rev-vdW-DF2 run on BFO (P4mm) finished: formation energy = -1.38 eV atom⁻¹
r2SCAN run on CdO2Sn (Cm) finished: direction-averaged hole mass mh (harmonic mean) = 0.781 m0
r2SCAN+D3(BJ)-ATM run on ordered Hf0.75Zr0.25S1.25Se0.75 (Cm) finished: cell volume per atom = 23.8 Å³/atom
SevenNet-l3i5 (machine-learned potential) run on ordered Ca3Sn0.5Ge0.5O (P4/mmm), ε_biax = +1.2% in the (001) plane finished: strain-induced change in total energy = 2.054 meV/atom, average in-plane stress (tensile positive) = 1.221 GPa
AM05 run on GaNbO6Sr2 (P4/mmm), lattice fixed to that of Sr2ScNbO6 finished: theoretical electronic band gap = 0.85 eV [measured: unstrained GaNbO6Sr2 (I4/m): band gap = 3.8 eV (powder, diffuse reflectance)]
HSE06@PBE run on Bi2SeTe2, nanosheet, -2% equibiaxial in-plane strain finished: theoretical electronic band gap = 1.45 eV
r2SCAN run on O14P4PbV2 (P-1) finished: magnetization M = 0.19 μ_B/atom
PBE run on ordered Sn0.125Si0.875C (R3m) (remark: without LO-TO splitting) finished: top zone-centre optical mode = 923 1/cm
PET-OMAD-S+D3(BJ) (machine-learned potential) run on titania (P3_121) finished: cell volume per atom = 16.8 Å³/atom [measured: TiO2 (P42/mnm): volume = 10.41 Å³/atom (diffraction)]
PBE run on barium monoferrite (P6_322) finished: magnetization M = 0.00 μ_B/atom
PBEsol run on Heusler MnPd2Sb (Fm-3m) finished: magnetization M = 1.09 μ_B/atom [measured: saturation moment per atom = 1.1 μB (L2_1 Heusler)]
PBE0@PBE run on CdO6Zn5 (Cm), ε_biax = +2.4% in the (100) plane finished: theoretical Eg (direct) = 2.661 eV
r2SCAN run on ordered CuIn0.5Ga0.5O2 (C2/m), 5 GPa finished: cell length a = 11.57 angstrom, cell parameter along the b axis = 3.080 angstrom, c lattice constant = 5.395 angstrom, ρ_calc = 6.561 g/cm³, mean nearest-neighbor separation = 1.881 angstrom, shortest In–neighbor distance in the first coordination shell = 2.133 angstrom
rev-vdW-DF2 run on Sn2Si3CGe4 (R3m) finished: average DOS within approximately ±0.2 eV of the Fermi level = 0.132 states/eV per atom
PBE run on Mn2Ir4HgGe (R-3m) finished: magnetization M = 1.02 μ_B/atom
rev-vdW-DF2 run on ordered In0.875Ga0.125Te0.125Se0.875 (P3m1), +4.5% [11-20]/[1-100] shear strain finished: mean nearest-neighbor separation = 2.658 angstrom, shortest In–neighbor distance in the first coordination shell = 2.633 angstrom, longest center-to-vertex distance in the In coordination polyhedron = 2.818 angstrom
LAK run on InGa (Pm-3m) (remark: doubtful: it includes the strain energy of another functional's geometry) finished: E − E(C2/m) = 29.30 meV/atom
LAK run on Sr2Mn2O5 (P4/mmm), spins alternating (100) planes finished: average DOS within approximately ±0.2 eV of the Fermi level = 0.098 states/eV per atom, largest local magnetic moment (spin contribution) = 3.146 μB [measured: Sr2Mn2O5 (Pbam): ordered moment = 3.44 μB (for Mn, at 20 K, by neutron diffraction, on a powder)]
HSE06 run on cubic tricesium hexafluoroaluminate, uniaxial strain ∥ [111]: +1% finished: theoretical Eg (direct) = 8.728 eV
PBE run on monoclinic B3Ni4, ε_biax = +1.5% in the (100) plane finished: cell volume per atom = 8.7 Å³/atom [measured: unstrained B3Ni4 (C2/c): volume = 8.52 Å³/atom (diffraction)]
PBE run on ordered Hf0.5Zr0.5Si (Pmc2_1) finished: average DOS within approximately ±0.2 eV of the Fermi level = 0.250 states/eV per atom
MACE-MPA-0 (machine-learned potential) run on CrHf2N6Ti3 (P-6) finished: cell volume per atom = 11.1 Å³/atom
r2SCAN+D3(BJ) run on SSb2Te2 (Cm), 4.5 GPa finished: cell length a = 14.41 angstrom, cell parameter along the b axis = 4.024 angstrom, c lattice constant = 9.265 angstrom, ρ_calc = 6.574 g/cm³, mean nearest-neighbor separation = 2.707 angstrom, shortest Sb–neighbor distance in the first coordination shell = 2.473 angstrom
PBEsol run on ordered MnSe0.5Te0.5 (R-3m), lattice fixed to that of Mn2STe finished: Fermi-surface average of vF = 2.121 10⁵ m/s, largest local magnetic moment (spin contribution) = 3.689 μB